Calculated properties

Task: estimate the MACE-MPA-0 (machine-learned potential) result for ordered W₀.₅Mo₀.₅Ge in P3̄m1.
Answer: formation energy from the elements 0.09 eV per atom

Q: What does vdW-DF give for a (010) slab of silver bismuth sulfide AgBiS in Pnma (d_slab = 4.4 Å)?
A: The ionisation energy is 5.10 eV.

Q: What does DFT (PBE) give for a (010) slab of nickel germanide NiGe in Pmmn (d_slab = 5.0 Å)?
A: The DOS within ~0.2 eV of EF is 0.435 states/eV per atom.

Task: estimate the DFT (PBE) result for CoPtRhCuAl₈ in Cmmm.
Answer: formation energy from the elements -0.44 eV per atom

Q: What does MACE-MPA-0 (machine-learned potential) give for a (110) slab of CsCl-type CsI in Pm3̄m (d_slab = 6.6 Å)?
A: The surface energy σ is 0.14 J/m².

Task: estimate the DFT (PBEsol) result for a (100) slab of titanium silicide TiSi in Cmmm (d_slab = 14.5 Å).
Answer: vacuum work function 3.88 eV

Q: What does MACE-MPA-0 (machine-learned potential) give for In2Ga4As5Sb in Cm?
A: The VRH shear modulus G is 25.34 GPa and the aggregate Young's modulus Y (VRH) is 65.49 GPa.

Task: estimate the DFT-LDA result for a (0001) slab of beta-Sn₃N₄ in P6₃/m (d_slab = 8.6 Å) (remark: doubtful: the cell's symmetry or starting geometry may have kept it from a lower structure).
Answer: vacuum work function 5.85 eV

Task: estimate the AM05 result for the titanium aluminum silicide TiAlSi in Pm.
Answer: DOS within ~0.4 eV of EF 0.482 states/eV per atom

Q: What does DFT (PBEsol) give for InAlPAs in Cm (remark: doubtful)?
A: The ε(0) is 12.9.

Q: What does r2SCAN meta-GGA give for the calcium zirconium hafnium oxide Ca₂ZrHfO₆ in R3m?
A: The formation energy from the elements is -3.56 eV per atom.

Task: estimate the HSEsol result for a neutral vacancy on the rubidium sublattice in cesium rubidium tin iodide CsRbSnI₆ in F4̄3m (36-site supercell).
Answer: total spin magnetic moment of the cell 1.003 Bohr magnetons and largest on-site spin moment 0.031 Bohr magnetons

Task: estimate the DFT (PBEsol) result for Ge substituting for Ga in zinc-blende GaP in F-43m (12.5% Ge).
Answer: theoretical max. energy gap near EF 0.466 eV and theoretical energy separation between the highest filled and lowest empty states 0.000 eV
When undoped GaP (F-43m) is measured, the band gap is 2.2 eV (surface-barrier photoresponse).

Q: What does DFT (PBE) give for a (100) slab of CsO₃Cl in Pmn2₁ (d_slab = 13.1 Å)?
A: The ionisation energy is 6.29 eV.

Task: estimate the PET-OMat-S (machine-learned potential) result for a neutral vacancy on the yttrium sublattice in yttrium scandium indium nitride YScInN₃ in P3m1 (24-atom supercell, referenced to the pure elements).
Answer: defect formation energy 7.94 eV

Task: estimate the DFT (PBE) result for a (001) slab of intermetallic Ta₂Mo in Fmmm (d_slab = 6.8 Å).
Answer: surface energy σ 2.58 J/m²